GeTi3O8 (P312), -3% uniaxial strain parallel to [0001] by PET-OMat-S+D3(BJ) (machine-learned potential) → energy relative to the unstrained cell 4.348 meV/atom, uniaxial stress, positive in tension -2.034 GPa
YSc2InN4 (Cccm) by PBEsol → energy relative to the I4/mmm order -25.09 meV/atom, hole mass (harmonic mean over directions) 0.355 m_e
Mo6C5 (C2/m), biaxial ε∥ = +0.8%, (001) plane by PW91 → density of states within about 0.4 eV of the Fermi level 0.608 states/eV per atom
MgSn2O5 (Cmcm) by r2SCAN (remark: doubtful) → hole mass (harmonic mean over directions) 1.461 m_e
Ti2MoNi (Fm-3m) by PET-OMAD-S (machine-learned potential) → volume 14 Å³/atom
hexagonal close-packed Ni by SCAN → magnetic moment 0.7 μB/atom [experiment: Ni (fcc, Fm-3m): saturation moment per atom 0.61 μB (0 K)]
GeHf2O6 (C222), biaxial ε∥ = +1.5%, (100) plane by PBE (remark: doubtful) → lowest optical phonon at the zone centre (negative if imaginary) 36.39 cm⁻¹
FeMn3Zn4 (P4/mmm), +2% biaxial strain in the (001) plane by PBE → density of states within about 0.2 eV of the Fermi level 0.607 states/eV per atom, spin polarisation near the Fermi level -40.39 %, largest spin moment on one atom 2.880 μB
Mg3SeTe2 (P3m1) by PET-MAD-S 1.6 (machine-learned potential) → bulk modulus 39 GPa
GaVC2 (R3m) by PET-OMat-S (machine-learned potential) → volume 12 Å³/atom
Mn4InO8 (P63mc) by PBE+U → volume 12 Å³/atom
AlBNSb (Pmm2), under 4.5 GPa by LDA (remark: doubtful: the cells may differ in a second way, such as a distortion that only some of them made, so their differences needn't come from the stated change) → density of states within about 0.2 eV of the Fermi level 0.270 states/eV per atom
Zn4S3Se (P3m1), biaxial ε∥ = +0.5%, (0001) plane by PBEsol → strain normal to the (0001) plane -0.312 %
TaVCSi (R3m) by PBE → formation energy -0.4 eV/atom
Sc2AlGaO6 (R3), +1.2% biaxial strain in the (0001) plane by PBEsol → lattice constant a 5.179 Å, lattice constant c 13.34 Å, density 4.545 g/cm³, mean distance to the nearest neighbour 1.950 Å, shortest distance from Ga to its first shell of neighbours 1.947 Å, longest distance from Ga to its first shell of neighbours 2.102 Å
Li2SnMoO6 (R-3), biaxial ε∥ = -3%, (0001) plane by PET-OMAD-S (machine-learned potential) → lowest optical phonon at the zone centre (negative if imaginary) 167.3 cm⁻¹
Fe3Ni2 (Fmmm), biaxial ε∥ = +1%, (001) plane by EAM (force field) → energy relative to the unstrained cell 2.494 meV/atom, mean in-plane stress, positive in tension 3.480 GPa
FeCd13 (C2/m), -1.5% uniaxial strain parallel to [010] by PET-OMat-S (machine-learned potential) → volume 22 Å³/atom
wurtzite BeS by PBE → calculated band gap 3.7 eV [experiment: BeS (F-43m): band gap 5.5 eV]
Mg4ZrN4 (P-43m) by PET-OMAD-S (machine-learned potential) → volume 13 Å³/atom
FePd9 (P-6m2) by PBE → magnetic moment 0.6 μB/atom
ZrCl, atomically thin sheet, biaxial strain ε∥ = -0.8% by PET-OMAD-S (machine-learned potential) (remark: without LO-TO splitting) → highest zone-center phonon 300 cm-1
Na4PNF2 (P3m1), under 6 GPa by PBE → lattice constant a 3.647 Å, lattice constant c 10.03 Å, density 2.516 g/cm³, mean distance to the nearest neighbour 2.163 Å, shortest distance from Na to its first shell of neighbours 2.105 Å, longest distance from Na to its first shell of neighbours 2.441 Å
YSc2AlN4 (R-3m) by r2SCAN → bulk modulus 207 GPa
hexagonal La2O3 (P-3m1), biaxial ε∥ = +1.5%, (0001) plane by PBEsol → static dielectric constant 28 [experiment: unstrained La2O3 (hexagonal, P-3m1): static permittivity 30]
Sn3Zn5Se7Te (Pm) by rev-vdW-DF2 → hole mass (harmonic mean over directions) 0.769 m_e
In2BSb3 (Imm2) by r2SCAN (remark: doubtful) → density of states within about 0.2 eV of the Fermi level 0.046 states/eV per atom
RbBiS2 (R-3m) by PBE → calculated band gap 1.3 eV [experiment: band gap 1.36 eV (300 K, thermal gap)]
Hf3P2S3 (P-62m) by PBEsol → density of states within about 0.2 eV of the Fermi level 0.153 states/eV per atom
NiAs-type TiAs (P63/mmc), biaxial ε∥ = +1.6%, (0001) plane by PET-MAD-S 1.6 (machine-learned potential) → volume 18 Å³/atom
MgZnO2 (R-3m), -1% uniaxial strain parallel to [0001] by PBEsol+D3(BJ) → energy relative to the unstrained cell 0.896 meV/atom, uniaxial stress, positive in tension -3.015 GPa
rock-salt ZrN by RPBE → density of states within about 0.2 eV of the Fermi level 0.344 states/eV per atom, mean Fermi velocity 9.942 10⁵ m/s, shear modulus (Hill average) 141.7 GPa, Young's modulus (Hill average) 354.8 GPa, elastic constant C11 498.9 GPa, elastic constant C12 108.3 GPa [experiment: shear modulus 159 GPa (NaCl type), Young's modulus 510 GPa (fcc), C11 471 GPa (295 K, neutron scattering), C12 88 GPa (295 K, neutron scattering)]